boron nitride [P6̄m2, No. 187]
functional: r²SCAN+rVV10
average volume per atom: 8.7 Å^3/atom
measured: BN (F-43m): volume = 5.91 Å³/atom (diffraction)

HfSn₃O₈ (hafnium tin oxide) [Pmmm, No. 47]
functional: r²SCANh
theoretical energy gap: 3.25 eV

CdB₂GeO₆ [R3̄, No. 148]
functional: revPBE0
C33: 175.9 GPa
C44: 43.54 GPa
Poisson's ratio (Voigt–Reuss–Hill average): 0.300
polycrystalline longitudinal sound velocity: 6.986 km/s
S-wave velocity of the polycrystalline material: 3.736 km/s
θD from elastic constants: 579.0 K

Ta₅Mo intermetallic [Cmmm, No. 65]
functional: HSE06
density of states within about 0.4 eV of the Fermi energy: 0.939 states/eV per atom
VRH shear modulus G: 57.94 GPa
Hill Young's modulus EH: 159.3 GPa
maximum zone-centre phonon frequency ω_max of the modelled cell: 193.7 cm-1
Poisson's ratio (Voigt–Reuss–Hill average): 0.375
polycrystalline longitudinal sound velocity: 4.289 km/s

CuAu-I-type MnPd
functional: HISS
remark: not the ground state
frequency of the lowest Γ-point optical mode (negative values denote imaginary frequencies): 188.1 cm-1

Y₂InN (yttrium indium nitride) [P6₃/mmc, No. 194]
functional: PET-OMat-S (machine-learned potential)
remark: without LO-TO splitting
highest phonon wavenumber at q = 0 (without LO–TO splitting): 374 cm-1

La2ZnHgHf2As6 [Pm]
functional: r2SCAN
average distance from Zn to its 6 nearest neighbors: 2.719 Å
average distance from Hg to its 6 nearest neighbors: 2.750 Å

BaCa2Br6 [P-31m], +2.4% uniaxial strain along [0001], other dimensions held
functional: PBEsol
frequency of the lowest Γ-point optical mode (negative values denote imaginary frequencies): 25.76 cm-1

Pb₂CdSnTe₄ (lead cadmium tin telluride) [P4mm, No. 99], -1.6% biaxial strain in the (110) plane
functional: PET-OMAD-S (machine-learned potential)
remark: without LO-TO splitting
highest phonon wavenumber at q = 0 (without LO–TO splitting): 126 cm-1

Sr2IrH5 [I4mm]
functional: r2SCAN
formation energy per atom: -0.70 eV/atom

V₃Mn₆ZnCd₂ intermetallic [Cmmm, No. 65]
functional: r2SCAN
remark: doubtful
average distance from Cd to its 14 nearest neighbors: 2.952 Å

ordered Hf₁.₇₅Zr₀.₂₅O [Cm, No. 8]
functional: PBEsol
average volume per atom: 15.0 Å^3/atom